Computed values

According to rev-vdW-DF2, trigonal Ge3TeSe2 in P3m1 has a magnetic moment per atom of 0.00 Bohr magnetons per atom.

According to r²SCAN, monoclinic ArCo12Al38 in Cm (spin polarization neglected) has an enthalpy of formation of -0.27 eV atom⁻¹.

At the RPBE level, a (2 0 1) slab of tetragonal TaFePd6 intermetallic in P4/mmm shows a RPBE adsorption energy of O of -0.89 eV, a DFT-RPBE CO adsorption energy of -1.03 eV and a difference in adsorption energy (O minus CO) calculated with the RPBE functional of 0.134 eV.

According to r2SCAN+rVV10, against HSE06's band edges, Li_Mg in triclinic MgC20N2F28 in P-1 has an acceptor CTL w.r.t. VBM of 1.67 eV, an energy separation between the deepest defect level and the nearest band edge of 1.67 eV, a peak emission energy Eem of the defect of 3.04 eV and a classical capture barrier of 6.57 eV.

At the r²SCAN level, the (1 1 1) orthorhombic barium aluminum silicide Ba2Al3Si surface in Pmm2 shows a specific surface energy of 0.71 J/m^2.

According to B3LYP, tetragonal Si15CS32 in I-4 has a theoretical band gap of 4.55 eV.

According to HSE, monoclinic AlAs3O6 in Cc has a theoretical band gap of 5.11 eV.

According to HSE06+D3, tetragonal SrBiS2F in P4/nmm has a theoretical band gap of 1.16 eV. Experimentally, it has an optical gap of 1.07 eV (at an unstated temperature, by optical absorption, on a powder).